With MACE-MPA-0 (machine-learned potential), we obtain for orthorhombic ZrTi7Si8 (space group #47) (+2% [100] uniaxial strain) a volume of 15.1 Å³/atom. Calculations on HfMoWTiO8 (space group Pmmm) (+2% biaxial strain in the (100) plane) with LAK yield a calculated band gap of 0.00 eV. Calculations on trigonal ZrSi3C2Ge2 (space group #156) with rev-vdW-DF2 yield a volume of 15.6 Å³/atom. With GFN1-xTB (tight binding), we obtain for In4P3N (space group P-43m) (+1.6% biaxial strain in the (001) plane) an energy relative to the unstrained cell of 3.085 meV/atom and a mean in-plane stress, positive in tension of 1.268 GPa. With PBE+U, we obtain for monoclinic MgNiV4O8 (space group #9) a lattice constant a of 10.41 Å, a lattice constant b of 6.047 Å, a lattice constant c of 10.52 Å and a β of the conventional cell of 108.9 °. With DFT (r2SCAN), we obtain for tetragonal Ca2Sb (space group #139) a shear modulus (Hill average) of 29.36 GPa, a Young's modulus (Hill average) of 69.92 GPa, an elastic constant C11 of 68.64 GPa, an elastic constant C12 of 16.65 GPa, an elastic constant C13 of 18.86 GPa and an elastic constant C33 of 97.92 GPa. Calculations on trigonal CaCd2Sb2 (space group #164) with DFT (PBEsol) yield a lowest optical phonon at the zone centre (negative if imaginary) of 52.82 cm⁻¹. Calculations on orthorhombic TiVGe2 (space group #65) with PW91 yield a density of states within about 0.2 eV of the Fermi level of 0.688 states/eV per atom and a mean Fermi velocity of 3.165 10⁵ m/s. With rev-vdW-DF2, we obtain for Ti2Mo2SeTe7 (space group P3m1) a density of 6.848 g/cm³, a mean distance to the nearest neighbour of 2.720 Å, a lattice constant a of 3.596 Å, a lattice constant c of 27.28 Å and a mean distance from the Ti site to its 6 nearest neighbours of 2.720 Å. With rSCAN, we obtain for tetragonal MgInCH (space group #123) a density of states within about 0.2 eV of the Fermi level of 0.105 states/eV per atom. Calculations on tetragonal Pb2ZrNbO6 (space group #123) (-2.4% [100] uniaxial strain) with PET-OMAD-S (machine-learned potential) yield an energy relative to the unstrained cell of 3.190 meV/atom and a uniaxial stress, positive in tension of -3.185 GPa. Calculations on tetragonal Ge9Si (space group #119) (sheared by +3.38% between the [001] and [110] axes) with DFT (LDA) yield a mean distance to the nearest neighbour of 2.408 Å, a shortest distance from Si to its first shell of neighbours of 2.386 Å and a longest distance from Si to its first shell of neighbours of 2.411 Å. Calculations on α-CsCrCl3 (space group #194) (spin polarisation off) with DFT (PBE) yield a lattice constant a of 7.346 Å, a lattice constant c of 5.780 Å, a density of 3.581 g/cm³ and a mean distance to the nearest neighbour of 2.643 Å. Experiment gives CsCrCl3 (α, P63/mmc) a = 7.257, c = 6.238 Å (single crystal, X-ray diffraction). With DFT (PBEsol), we obtain for trigonal Ga3Sb2As (space group #156) (biaxially strained by +1.5% in the (0001) plane, cell otherwise fixed) a density of states within about 0.2 eV of the Fermi level of 0.038 states/eV per atom, an energy relative to the unstrained cell of 4.751 meV/atom and a mean in-plane stress, positive in tension of 1.954 GPa. With PET-OMat-S (machine-learned potential), we obtain for orthorhombic W3Cr5 (space group #35) a volume of 13.5 Å³/atom. With r2SCAN+D3(BJ), we obtain for FeOCl-type ZrNBr a lattice constant a of 3.610 Å, a lattice constant b of 4.104 Å, a lattice constant c of 8.700 Å, a density of 4.769 g/cm³, a mean distance to the nearest neighbour of 2.346 Å and a shortest distance from Zr to its first shell of neighbours of 2.141 Å. In experiments on it, a = 3.581, b = 4.116, c = 8.701 Å (diffraction, on the paper's own axes). Calculations on NbSiC2 (space group P3m1) (P3m1 order with 12% unlike pairs) with PET-MAD-S 1.6 (machine-learned potential) yield an energy relative to the P63mc order of -114.1 meV/atom. With DFT (PBE), we obtain for a two-dimensional (2D) nanosheet of Sn2CrMoTe6 a largest spin moment on one atom of 2.928 μB. Calculations on LiAlTaP3 (space group Ama2) with SCAN (remark: doubtful: it includes the strain energy of another functional's geometry) yield a formation energy of -0.40 eV/atom. Calculations on trigonal PbSi2C2Sn (space group #156) with rev-vdW-DF2 yield a volume of 16.9 Å³/atom. Calculations on β-Li3PO4 (+1.5% isotropic strain within the (100) plane) with DFT (PBE) yield a lowest optical phonon at the zone centre (negative if imaginary) of 154.4 cm⁻¹, a mean electronic relative permittivity of 2.514 and a long-wavelength refractive index (mean over directions) of 1.586. In experiments on unstrained Li3PO4 (Pmn21), the refractive index is 1.558 (at 589 nm, middle principal value, optical mineralogy). Calculations on L12-ordered Au3Ag with DFT (PBEsol) yield a longitudinal speed of sound in a polycrystal of 3.419 km/s, a transverse speed of sound in a polycrystal of 1.328 km/s and an elastic Debye temperature of 174.8 K. With DFT (LDA), we obtain for tetragonal Cs2ClBr (space group #99) a volume of 32.3 Å³/atom. Calculations on BeZn3S3Se (space group P3m1) with DFT (PBEsol) yield a lowest optical phonon at the zone centre (negative if imaginary) of 52.28 cm⁻¹. Calculations on monoclinic MnFe2Ni3 (space group #10) (-2.25% isotropic strain within the (001) plane) with MEAM (force field) yield a volume of 11.3 Å³/atom. Calculations on monoclinic Bi4PO4Cl (space group #12) (biaxially strained by -3% in the (001) plane, cell otherwise fixed) with HSE06@PBE yield a calculated band gap of 0.84 eV. Calculations on WC-type WN (+2% isotropic strain within the (0001) plane) with DFT (LDA) yield a lowest optical phonon at the zone centre (negative if imaginary) of 472.7 cm⁻¹. Calculations on rhombohedral NaBiO3 (space group #161) (initial structure: R3c) with DFT (r2SCAN) yield an energy relative to the R-3c structure of -6.98 meV/atom. Calculations on orthorhombic Li8S (space group #71) with rev-vdW-DF2 yield a density of states within about 0.2 eV of the Fermi level of 0.341 states/eV per atom. Calculations on monoclinic GeSi7 (space group #6) with DFT (r2SCAN) yield a volume of 20.4 Å³/atom. Calculations on cubic ZrO2 (space group #225) with GW (G0W0 from PBE) yield a calculated smallest direct gap of 5.176 eV. As measured, ZrO2 (monoclinic, P21/c) has a smallest direct gap of 5.3 eV (electron energy loss spectroscopy). With DFT (PBEsol), we obtain for tetragonal PtNi3Al4 (space group #123) (+0.8% isotropic strain within the (001) plane) a density of states at the Fermi level of 0.419 states/eV per atom.